Calculated properties

We ran hybrid DFT (HSE06) on TmHg intermetallic (space group Pm-3m, cubic) and found that its density of electronic states g(E) within roughly 0.2 eV on either side of the Fermi level is 2.439 states/eV per atom, its spin polarization near the Fermi level is -83.57 % and its highest spin moment of any atom is 1.530 μ_B.

When tellurium-site tantalum in TeO3 (space group R-3c, rhombohedral) (25% Ta) is calculated with hybrid DFT (HSE06), the calculated maximum bandgap in the neighbourhood of the Fermi energy is 2.660 eV, the calculated occupied-unoccupied gap is 0.000 eV, the net magnetic moment of the simulation cell (spin only) is 1 μ_B and the highest spin moment of any atom is 0.152 μ_B. In the lab, undoped TeO3 (VF3-type rhombohedral (phase I, beta-TeO3), R-3c) shows a band gap of 3.25 eV (powder).

We ran HSEsol on HfNb5Mn4Ru2 intermetallic (space group Imm2, orthorhombic) (middle pair) (remark: doubtful: it includes the strain energy of another functional's geometry) and found that its pair interaction energy (negative = attractive) is -0.214 eV.

When ZrPd2Si2 (zirconium palladium silicide) (space group Cmc21, orthorhombic) is calculated with HSE12s, the density of electronic states g(E) within roughly 0.2 eV on either side of the Fermi level is 0.317 states/eV per atom.

When KCuO (space group I4/mmm) is calculated with DFT (r2SCAN), the unit-cell edge length a is 9.262 Å and the unit-cell parameter c is 5.487 Å. Measurements on it find a = 9.35, c = 5.44 Å (diffraction).

We ran hybrid DFT (HSE06) on the (110) surface of MgC2 (space group P42/mnm) (8.3 Å film) and found that its E_vac − E_VBM is 7.17 eV.

When the neutral yttrium vacancy in YInAl2N4 (yttrium indium aluminum nitride) (space group I-4, tetragonal) (40-atom cell, from the pure elements) is calculated with MACE-MPA-0 (machine-learned potential), the formation energy E_f is 7.05 eV.

When a (001) thin film of Zr3Au2Zn4 intermetallic (about 14 Å thick ({10-11} on the underlying hexagonal axes)) is calculated with HSE12s, the electron work function is 4.20 eV.

We ran r²SCAN+D4 on Cd2Zn2S3Se (space group R3m, rhombohedral) and found that its calculated smallest valence-to-conduction band gap at the same k-point is 1.650 eV.

We ran PET-OMAD-S (machine-learned potential) on HgAlGaTe2Se2 (space group P1, triclinic) and found that its heat of formation is -0.43 eV/atom.

When the (110) surface of Co2CuAl3 intermetallic (space group P4/mmm, tetragonal) (6.0 Å film) is calculated with SOGGA, the density of electronic states g(E) within roughly 0.2 eV on either side of the Fermi level is 0.576 states/eV per atom and the spin polarization near the Fermi level is -13.15 %.

We ran optB88-vdW on SrGeN2 (space group P21/c) (remark: doubtful: it includes the strain energy of another functional's geometry) and found that its heat of formation is -0.69 eV/atom.

When a (10-11)-oriented hexagonal diamond Si surface (10.3 Å film, hydrogen-capped) is calculated with DFT-PBEsol, the calculated smallest valence-to-conduction band gap at the same k-point is 1.061 eV. When bulk Si (Fd-3m) is measured, the smallest direct gap is 3.4 eV (298 K, at Γ).

When the neutral silver vacancy (site 4 of 7) in PtPdAg14 intermetallic (space group Amm2, orthorhombic) (32-atom cell, from the pure elements) is calculated with r²SCAN+SOC (remark: doubtful: it includes the strain energy of another functional's geometry), the formation energy E_f is 0.75 eV.

When palladium-site gold (11-fold site) in BaPd4B (barium palladium boride) (space group Pnma, orthorhombic) (1 in 16) is calculated with DFT (LDA), the density of electronic states g(E) within roughly 0.4 eV on either side of the Fermi level is 0.313 states/eV per atom.

When aluminum-site rhenium (site 1 of 2) in D022 TaAl3 (space group I4/mmm, tetragonal) (1 in 27) is calculated with r²SCAN+SOC, the density of electronic states g(E) within roughly 0.4 eV on either side of the Fermi level is 0.290 states/eV per atom.

When the (11-20) surface of CaO (calcium oxide) (space group P63/mmc, hexagonal) (9.9 Å film) is calculated with DFT (r2SCAN), the conduction band minimum below the vacuum level is 1.09 eV. In experiments on CaO (Fm-3m), the electron affinity is 0.8 eV (approximate).

We ran N12 on oxygen-site chlorine in delafossite PtCoO2 (1 in 14) (remark: doubtful: it includes the strain energy of another functional's geometry) and found that its substitution energy E_sub is 3.60 eV.

When the (100) surface of LaScPt2Zn intermetallic (space group I-4m2, tetragonal) (8.1 Å film) is calculated with DFT (r2SCAN), the density of electronic states g(E) within roughly 0.2 eV on either side of the Fermi level is 0.728 states/eV per atom.

We ran hybrid DFT (HSE06) on a neutral gallium antisite on the aluminum site (next to 4 N) in Ga6Al2N5As3 (space group P1, triclinic) (32-atom cell, from the pure elements) (remark: doubtful: it includes the strain energy of another functional's geometry) and found that its formation energy E_f is 1.44 eV.

We ran PBEsol+SOC on calcium-site erbium in K2NiF4-type Ca2SiO4 (space group I4/mmm, tetragonal) (1 in 10) (remark: doubtful) and found that its net magnetic moment of the simulation cell (spin only) is 1.881 μ_B, its highest spin moment of any atom is 2.035 μ_B and its largest single-atom μ_orb (magnitude) is 2.943 μ_B.

We ran mTASK on the (010) surface of Cs2PdS2 (cesium palladium sulfide) (space group Immm, orthorhombic) (14.7 Å film) and found that its E_vac − E_VBM is 3.31 eV.

We ran DFT-PBEsol on the (100) surface of BaCu8P4 (barium copper phosphide) (space group P-1, triclinic) (5.0 Å film) and found that its electron work function is 4.72 eV.

When the (100) surface of Nb3Ge2 (space group P4/mbm) (13.6 Å film) is calculated with HSE03, the density of electronic states g(E) within roughly 0.2 eV on either side of the Fermi level is 0.438 states/eV per atom.

When a neutral hydrogen interstitial in Pt3Sn2 intermetallic (space group Cmcm, orthorhombic) (30-atom cell, Pt-rich) is calculated with DFT (r2SCAN), the formation energy E_f is 0.66 eV.

When the (100) surface of Ca3Mg2Al7 (space group C2/m) (4.6 Å film) is calculated with HSE03 (remark: doubtful), the density of electronic states g(E) within roughly 0.2 eV on either side of the Fermi level is 0.455 states/eV per atom.

We ran DFT (r2SCAN) on TiTa2W8 intermetallic (space group C2/m, monoclinic) and found that its heat of formation is -0.07 eV/atom.

We ran DFT-PBEsol on the neutral tellurium vacancy in Cd4Hg2Se5Te (space group P3m1, trigonal) (48-atom cell, from the pure elements) and found that its formation energy E_f is 2.18 eV.

We ran v2-sregTM on the neutral carbon vacancy (next to 1 Nb, 3 Ta and 2 V) in VTa2NbC4 (vanadium tantalum niobium carbide) (space group I-4m2, tetragonal) (32-atom cell) and found that its density of electronic states g(E) within roughly 0.4 eV on either side of the Fermi level is 0.439 states/eV per atom.

When CdSnGeO4 (space group Pmc21) is calculated with DFT-PBEsol, the unit-cell edge length a is 3.182 Å, the length of lattice vector b is 9.571 Å and the unit-cell parameter c is 6.011 Å.

When a (0001) film of MnAu3 (about 9 Å thick) is calculated with PBEsol+DMFT (remark: not the ground state), the highest long-lived on-site d-electron moment in the paramagnetic (PM) phase is 4.009 μ_B and the instantaneous d-shell moment (maximum over sites) is 4.073 μ_B.

We ran PET-OMat-S (machine-learned potential) on SrCaMg4Ag8 intermetallic (space group P4/mmm, tetragonal) and found that its bulk modulus B is 54 GPa.